DFT results

formula	space group	case	functional	remark	cell volume per atom [Å^3/atom]	measured
TlSbF8	Amm2	-	HSE06	-	14.0	-
InOBr	Pmmn	-	r²SCAN+D3(BJ)	-	21.4	-
TiW2Mn	P4/nmm	+2.4% (001) biaxial strain	WC	-	14.8	-
PuSe2	P4/nmm	-	PET-OMat-S (machine-learned potential)	-	23.1	-
Sr2Mg2ZnHg3Si4	Pm	-	PBEsol	-	21.3	-
KAuCl4	P21/c	+0.8% uniaxial strain along [010]	PET-OMAD-S (machine-learned potential)	-	28.1	unstrained KAuCl4 (P21/c): volume 27.61 Å³/atom (diffraction)
C10Br8	P21/c	-	r²SCAN+D4	doubtful: it relaxed to a cell whose proportions differ from the given one's by over 8%	21.2	C10Br8 (Pbcn): volume 20.44 Å³/atom (100 K, diffraction)
Ni3Pb	Pm-3m	-	PBEsol	-	13.2	-
Mn3Sn	P63/mmc	at 6 GPa	r2SCAN	doubtful	15.3	-
InNbO4	P2/c	-	r2SCAN	-	12.1	volume 11.96 Å³/atom (diffraction)
C4H6As10	P21/c	-	rVV10	-	18.0	-
Ni3Se2	Cmcm	-	PBEsol	-	13.4	Ni3Se2 (R32): volume 15.21 Å³/atom (diffraction)
Ti2TaGe3	Cmmm	-	r2SCAN	-	16.2	-
scheelite-type ScVO4	I41/a	-0.8% uniaxial strain along [110]	PET-OMat-S (machine-learned potential)	-	10.8	unstrained ScVO4 (I41/amd): volume 11.79 Å³/atom (296 K, diffraction)
KLiWO4	I-4	-	PET-OMat-S (machine-learned potential)	-	20.1	-
SnSi4O9	C2	at 1.5 gigapascals	HSE06	-	11.0	-
CdZnSeTe	R3m	-	SG4	-	28.0	-
Sc4Sb2SiP	P-3m1	-	HSE06	-	22.3	-
Ba2NiAs2	I4/mmm	-	PET-OMat-S (machine-learned potential)	-	34.0	-
Ag3PO4	P-43n	+2.25% biaxial strain in the (001) plane	MACE-MPA-0+D3(BJ) (machine-learned potential)	-	14.1	unstrained Ag3PO4 (P-43n): volume 13.68 Å³/atom (diffraction)
Hf4InC3	P63/mmc	-	PBEsol	-	14.8	-
ordered CdS0.8Se0.2	I4/m	-2% strain applied along the [001] axis	TM	-	20.3	-
CSe2	P42/mnm	-	rev-vdW-DF2	-	30.5	-
MgHg6S7	R3m	-	r2SCAN	-	25.6	-